First-principles data

ordered Si0.5Ge2.5N4 (space group Pm) (+0.75% uniaxial deformation along [001]) was studied in PBEsol, where its volume per atom equals 12.1 A^3/atom. In experiments on WO2 (P21/c), the volume is 11.09 Å³/atom (diffraction). WO2 (tungsten dioxide) (space group R3m) was studied in r²SCAN+rVV10, where its volume per atom equals 11.3 A^3/atom. HfPtSi (space group F-43m) was studied in SevenNet-l3i5 (machine-learned potential), where its bulk modulus B0 equals 148 GPa. Within revTPSS, CrNbO4 (space group I-4m2) is found to have a density of states within about 0.2 eV of the Fermi energy of 0.073 states/eV per atom, a spin polarisation near the Fermi level of 72.18 % and a largest local spin magnetic moment μ_spin of 2.784 Bohr magnetons. Sr2ZrTiO6 (space group P4/mmm) was studied in HSE06, where its calculated minimum direct band gap equals 3.715 eV. MgCdZrGeO6 (space group R3) was studied in r2SCAN, where its average electron effective mass equals 0.38 m₀. ZnCdCuO3 (space group P4mm) was studied in LDA, where its density of states within about 0.4 eV of the Fermi energy equals 0.317 states/eV per atom and its largest local spin magnetic moment μ_spin equals 0.000 Bohr magnetons. Within r²SCAN+rVV10, Si2C3 (space group R3m) (at 3 GPa) is found to have a volume per atom of 9.3 A^3/atom.